DFT results

Al1 Ga3 P2 Sb2 (Amm2) by MACE-MPA-0 (machine-learned potential) -> bulk modulus 63 GPa
rock-salt ZnO, +4.5% biaxial strain in the (001) plane, other dimensions held by rigid-ion Morse (force field) -> E(ε) − E(0) 41.26 meV atom⁻¹, mean biaxial stress (tension positive) 13.88 GPa
MgGeCSe (R3m) by LDA (remark: without LO-TO splitting) -> maximum zone-center phonon frequency (no LO-TO splitting) 782 cm^-1
Ga1 N2 Sc1 (P3m1) by r2SCAN -> average volume per atom 13.0 Å^3/atom
Co1 Cu1 V6 (P-6m2) by PBE -> ΔH$_{f}$ 0.15 eV per atom
As2 B1 Ga1 (P-4m2) by PBEsol -> average volume per atom 17.8 Å^3/atom
Ge1 Hf1 O6 Si1 (P2) by AM05 -> calculated minimum vertical band gap 4.438 eV
delafossite AgAlO$_{2}$ (R-3m) by HSEsol -> calculated bandgap 2.70 eV [experiment: optical gap = 3.6 eV (powder, diffuse reflectance)]
TaS2, sheet, on the lattice of TaSe2 by PW91 -> density of states N(E) averaged over approximately E$_{F}$ ± 0.2 eV 0.873 states/eV per atom
Al1 Ga2 O6 Sc1 (Cm) by PBE -> electron band mass 0.34 mₑ
Cu3Au5 (I4/mmm), -0.8% uniaxial strain along [110] by MACE-MPA-0 (machine-learned potential) -> average volume per atom 16.0 Å^3/atom
C1 Si3 (P3m1), +0.5% biaxial strain in the (0001) plane by SevenNet-0 (machine-learned potential) -> average volume per atom 14.4 Å^3/atom